First-principles data

Crystal	Space group	Case	Theory	Result	experimental value
Zn3As2	P42/nmc	-	HSE	cell volume per atom 21 Å3/atom	volume 20.33 Å³/atom (diffraction)
RbSn2Br5	#140	on the r2SCAN+rVV10 structure	DD-r²SCANH with spin-orbit coupling	theoretical bandgap energy 3.6 eV	optical gap 3.2 eV (powder, optical spectroscopy)
ZrAu2	#139	-	r²SCAN+D4	cell volume per atom 19 Å3/atom	-
rock-salt RbCl	#225	-	PET-OMAD, Reuss's bound at 300 K, on a structure that the potential relaxed and DFT didn't	incompressibility 14 GPa	bulk modulus 16 GPa (polycrystal, 298 K)
In4Te3	#58	-	r²SCAN	a 12.965 Å; lattice constant b 16.082 Å; cell parameter along the c axis 4.455 Å	a = 12.749 Å (single crystal, single-crystal X-ray diffraction, on the paper's own axes)
A15 Cr3Ga	Pm-3n	-	revPBE+D3	Cr spin magnetic moment ms 0.00 Bohr magnetons	-
PrNi5	#191	-	optB88-vdW	a 4.978 Å; cell parameter along the c axis 3.962 Å	a = 4.957, c = 3.976 Å (CaCu5 type)
Pb5S2I6	#12	-	r²SCAN	cell volume per atom 37 Å3/atom	volume 35.26 Å³/atom (diffraction)
rock-salt KI	-	-	revPBE	elastic stiffness coefficient c33 17.2 GPa; elastic stiffness coefficient c44 3.8 GPa; elastic stiffness coefficient c66 3.8 GPa	C44 3.68 GPa (NaCl structure, single crystal, 4.2 K, adiabatic)
beta-K2SO4-type Ba2SiO4	-	-	BEEF-vdW	a 7.581 Å; lattice constant b 5.882 Å; cell parameter along the c axis 10.417 Å	a = 7.507, b = 5.811, c = 10.22 Å (powder XRD, on the paper's own axes)
NaAlGe	#129	-	rVV10	theoretical bandgap energy 0.0 eV	-
rutile-type MnF2	-	-	revTPSS	Mn spin magnetic moment ms 4.18 Bohr magnetons	ordered moment 5 μB (rutile, for Mn)
D022 TaPd3	-	-	optB86b-vdW	a 3.899 Å; cell parameter along the c axis 8.003 Å	a = 3.88, c = 7.978 Å (diffraction)
Ba2NiWO6	Fm-3m	-	revPBE+D3	Ni spin magnetic moment ms 1.57 Bohr magnetons	ordered moment 2.3 μB (perovskite, for Ni, neutron diffraction)
rhombohedral Sb2Te3	R-3m	on the r2SCAN+rVV10 structure	r²SCAN+rVV10 with independent particles and HSE06's gap, where absorption reaches 1 per μm	theoretical Eg (optical) 0.59 eV	band gap 0.3 eV (300 K)
Mn3Ta2O8	#88	-	r²SCAN0	cell volume per atom 12 Å3/atom	volume 11.81 Å³/atom (100 K, diffraction)
YbCl2	#61	-	HSEsol	theoretical bandgap energy 3.4 eV	-
BaAg2SnS4	I222	-	vdW-DF2	cell volume per atom 28 Å3/atom	volume 24.78 Å³/atom (diffraction)
spinel CdCr2O4	#227	-	r²SCAN+U, with HSE06's ε∞	ε(0) 10	-
wurtzite CdS	P63mc	-	revPBE+D3	orientation-averaged shear modulus G 13.8 GPa; E_iso 38.4 GPa; isotropic transverse contraction ratio 0.391; elastic stiffness coefficient c11 77.8 GPa; elastic stiffness coefficient c12 52.1 GPa; elastic stiffness coefficient c13 45.0 GPa	shear modulus 15 GPa (hexagonal, polycrystal, 293 K), Young's modulus 42 GPa, Poisson's ratio 0.38 (hexagonal, polycrystal, 293 K), C11 81.6 GPa (hexagonal, single crystal), C12 50.4 GPa (greenockite, single crystal, 298 K, constant electric field), C13 47.3 GPa
Cs2ZnGe3Te8	#19	-	optB88-vdW	formation energy from the elements -0.4 eV atom⁻¹	-
PbAlO(BO3)	Pnma	-	revPBE+D3	incompressibility 86 GPa	-
KInSe2	#15	-	AM05	cell volume per atom 32 Å3/atom	volume 31.17 Å³/atom (diffraction)
NaBrO3	#198	-	PBE0	orientation-averaged shear modulus G 17.0 GPa; E_iso 42.2 GPa; isotropic transverse contraction ratio 0.243; elastic stiffness coefficient c11 51.6 GPa; elastic stiffness coefficient c12 15.2 GPa; elastic stiffness coefficient c13 15.2 GPa	shear modulus 16.68 GPa (cubic, single crystal, 298 K, Hill average of single-crystal constants, adiabatic, ultrasonic pulse), Poisson's ratio 0.263 (cubic, single crystal, 300 K, Hill average of single-crystal constants, adiabatic, ultrasonic pulse), C11 57.32 GPa (single crystal, 298 K), C12 19.1 GPa (cubic, single crystal, 298 K)